Simulation summary

ordered Sn₀.₂₅Ge₀.₇₅ (R3m), phosphorus incorporated on the germanium sublattice (next to 1 Ge and 3 Sn), 1 in 21; PBEsol (remark: doubtful); density of states within about 0.4 eV of the Fermi level: 0.142 states/eV per atom
La₃Te₂S (I4/mmm); r2SCAN+D3(BJ)-ATM; density of states within about 0.4 eV of the Fermi level: 0.545 states/eV per atom; shear modulus (Hill average): 30.02 GPa; Young's modulus (Hill average): 77.77 GPa; elastic constant C11: 101.7 GPa; elastic constant C12: 65.32 GPa; elastic constant C13: 28.64 GPa
YB6 (Pm-3m), neutral C interstitial, 28-atom cell; r2SCAN; density of states within about 0.4 eV of the Fermi level: 0.095 states/eV per atom
B2 AlRu (Pm3̄m); PBE; density of states within about 0.4 eV of the Fermi level: 0.754 states/eV per atom; shear modulus (Hill average): 106.2 GPa; Young's modulus (Hill average): 271.4 GPa; elastic constant C11: 314.9 GPa; elastic constant C12: 148.5 GPa; elastic constant C44: 125.0 GPa [observed: shear modulus 106 GPa (polycrystal, experimental column of Table 8), Young's modulus 271 GPa (polycrystal, experimental column of Table 8)]
BiIn₂ (P6₃/mmc), neutral vacancy on the bismuth sublattice, 36-atom cell; RPBE; density of states within about 0.4 eV of the Fermi level: 0.467 states/eV per atom
RhHfSi (P6̄2m); r2SCAN; density of states within about 0.4 eV of the Fermi level: 0.490 states/eV per atom
NiSbS (P2₁3), copper incorporated on the nickel sublattice, 1 in 8; PBE; density of states within about 0.4 eV of the Fermi level: 0.419 states/eV per atom
ordered HfSSe₀.₅Te₀.₅ (P3m1), zirconium incorporated on the hafnium sublattice (6-fold site), 1 in 8; optB88-vdW; density of states within about 0.4 eV of the Fermi level: 0.177 states/eV per atom
ordered Ta₀.₇₅Nb₀.₂₅NBr (P3m1); PBE+D3(BJ); density of states within about 0.4 eV of the Fermi level: 0.427 states/eV per atom; energy of mixing from NbNBr and TaNBr in the P3m1 structure: 10.04 meV/atom
ZrMn4Al8 (I4/mmm), Ga substituting for Al (14-fold site), 6.25% Ga; r2SCAN; density of states within about 0.4 eV of the Fermi level: 0.545 states/eV per atom
MoW₂NbS₈ (P6̄m2), neutral tungsten interstitial, 36-atom cell; r2SCAN+rVV10 (remark: doubtful: the cells may differ in a second way, such as a distortion that only some of them made, so their differences needn't come from the stated change); density of states within about 0.4 eV of the Fermi level: 0.351 states/eV per atom
ordered NbWS₀.₅Se₃.₅ (Pm); GFN1-xTB (tight binding); density of states within about 0.4 eV of the Fermi level: 0.581 states/eV per atom